{"formula": "Ag3BO3-II", "xc": "DFT-r2SCAN", "net spin moment [μB per atom]": 0.0}
{"formula": "cubic Sb", "sg": "Pm-3m", "lab value": "volume = 31.55 Å³/atom (diffraction)", "xc": "DFT-PBE", "cell volume per atom [A^3/atom]": 30}
{"formula": "NaNbF6", "sg": "Fm-3m", "xc": "DFT-PBE", "calculated direct band gap [eV]": 5.52}
{"formula": "tetragonal ZnHgGeS4", "sg": "P-42c", "xc": "DFT-HSE06", "calculated E_gap [eV]": 2.5}
{"formula": "Nb2InC MAX phase", "sg": "P63/mmc", "lab value": "density = 8.3 g/cm³", "xc": "DFT (LDA)", "crystallographic density D_x [g cm⁻³]": 8.56, "total DOS at the Fermi energy [per eV per atom]": 0.43}
{"formula": "Hf3Ni3Sb4", "sg": "Amm2", "xc": "r2SCAN+rVV10", "crystallographic density D_x [g cm⁻³]": 9.46, "ΔE vs. competing phases [meV/atom]": 23, "cohesive energy [eV per atom]": 5.23, "total DOS at the Fermi energy [per eV per atom]": 0.08}
{"formula": "rhombohedral BiSr2I", "sg": "R-3m", "xc": "DFT-r2SCAN", "formation energy per atom [eV per atom]": -1.5}
{"formula": "U2IrC2", "sg": "I4/mmm", "xc": "DFT-PBE", "net spin moment [μB per atom]": 0.0}
{"formula": "tetragonal FeMoO5P", "sg": "P4122", "xc": "r2SCAN+U", "calculated direct band gap [eV]": 3.20}
{"formula": "D019 InTi3", "xc": "DFT-r2SCAN", "cell volume per atom [A^3/atom]": 18}
{"formula": "tetragonal Pb4SbF11", "sg": "I4", "xc": "DFT-HSE06", "calculated E_gap [eV]": 5.8}
{"formula": "monoclinic HgCsSeF", "sg": "C2/m", "xc": "DFT-HSE06", "cell volume per atom [A^3/atom]": 37}
{"formula": "rhombohedral TaAgO3", "sg": "R-3c", "lab value": "TaAgO3 (R3c): volume = 12.10 Å³/atom (diffraction)", "xc": "DFT-r2SCAN", "cell volume per atom [A^3/atom]": 12}
{"formula": "monoclinic K4FeC5N5", "sg": "Cm", "xc": "DFT-r2SCAN", "crystallographic density D_x [g cm⁻³]": 1.86, "ΔE vs. competing phases [meV/atom]": 235, "cohesive energy [eV per atom]": 4.85}
{"formula": "tetragonal InK2BrF4", "sg": "P4/mmm", "xc": "DFT-r2SCAN", "net spin moment [μB per atom]": 0.0}
{"formula": "tetragonal MgCu2Tl2O4", "sg": "I4/mmm", "xc": "r2SCAN+rVV10", "net spin moment [μB per atom]": 0.0}
{"formula": "rhombohedral AgSrGe", "sg": "R32", "xc": "DFT-r2SCAN", "net spin moment [μB per atom]": 0.0}
{"formula": "cubic Fe4Ac3LaO12", "sg": "Im-3m", "xc": "DFT-HSE06", "net spin moment [μB per atom]": 0.0}
{"formula": "tetragonal VSc3H11", "sg": "P4/mmm", "xc": "DFT-r2SCAN", "formation energy per atom [eV per atom]": -0.4}
{"formula": "monoclinic MoMgLaKO6", "sg": "P21/m", "xc": "G₀W₀@r2SCAN, before the exciton", "calculated E_g (G0W0, no excitonic correction) [eV]": 4.03}
{"formula": "Cs2PdClF3", "sg": "Amm2", "xc": "DFT-r2SCAN", "formation energy per atom [eV per atom]": -2.2}
{"formula": "rhombohedral Nb2TaS6", "sg": "R-3m", "xc": "r2SCAN+D3", "cell volume per atom [A^3/atom]": 19}
{"formula": "orthorhombic Cu2RbI3", "sg": "Cmcm", "xc": "HSEsol", "formation energy per atom [eV per atom]": -0.8}
{"formula": "NaCl-type YS", "xc": "DFT-r2SCAN", "net spin moment [μB per atom]": 0.0}
{"formula": "orthorhombic CrKBr3", "sg": "Pnma", "xc": "r2SCAN+rVV10", "formation energy per atom [eV per atom]": -1.4}
{"formula": "orthorhombic CoCa2LiN2", "sg": "Pmmm", "xc": "DFT-r2SCAN", "formation energy per atom [eV per atom]": -0.7}
{"formula": "SrNi3", "sg": "R-3m", "xc": "DFT-r2SCAN", "maximum magnetic moment on an individual atom [Bohr magnetons]": 0.54, "magnetisation μ_0M [T]": 0.20, "abs((N_↑ − N_↓)/(N_↑ + N_↓)) at E_F [%]": 57}
{"formula": "monoclinic Pb3C2O6F2", "sg": "C2/m", "xc": "r2SCAN+rVV10", "net spin moment [μB per atom]": 0.0}
{"formula": "orthorhombic ordered FeSe0.5S1.5", "sg": "Pmn21", "xc": "r2SCAN+rVV10", "formation energy per atom [eV per atom]": -0.5}
{"formula": "Sc3NiAl3Ge2", "sg": "P-62m", "xc": "DFT-r2SCAN", "crystallographic density D_x [g cm⁻³]": 4.60, "ΔE vs. competing phases [meV/atom]": -37, "cohesive energy [eV per atom]": 4.71, "total DOS at the Fermi energy [per eV per atom]": 0.44}
{"formula": "tetragonal LuOF", "sg": "P4/nmm", "xc": "vdW-DF-cx", "net spin moment [μB per atom]": 0.0}
{"formula": "elpasolite AgCs2SbCl6", "xc": "r2SCAN+rVV10", "crystallographic density D_x [g cm⁻³]": 3.93, "ΔE vs. competing phases [meV/atom]": -14, "cohesive energy [eV per atom]": 3.13}